BLYP gives cubic perovskite cesium cadmium trichloride ((001)-plane biaxial strain: +4.5%) a volume of 34 Å³/atom. In experiments on unstrained CsCdCl3 (Pm-3m), the volume is 28.12 Å³/atom (diffraction). r2SCAN gives CoNiGeSi (Pmn21) a volume of 12 Å³/atom. r2SCAN+D3(BJ) predicts that CsRb2TaTe4 (I-42m) has a volume of 44 Å³/atom. r2SCAN gives BaSrSc4S4Se4 (C222) a volume of 29 Å³/atom. r2SCANh gives MgWS4 (P2/c) a volume of 20 Å³/atom. MACE-MPA-0 (machine-learned potential) gives CsKLi2S2 (P4mm) a volume of 25 Å³/atom. N12 predicts that RbCaH2F (P4/mmm) (uniaxial strain ε = +1.6% along [100]) has a volume of 18 Å³/atom. mBEEF gives NaScSeTe (R3m) a volume of 26 Å³/atom.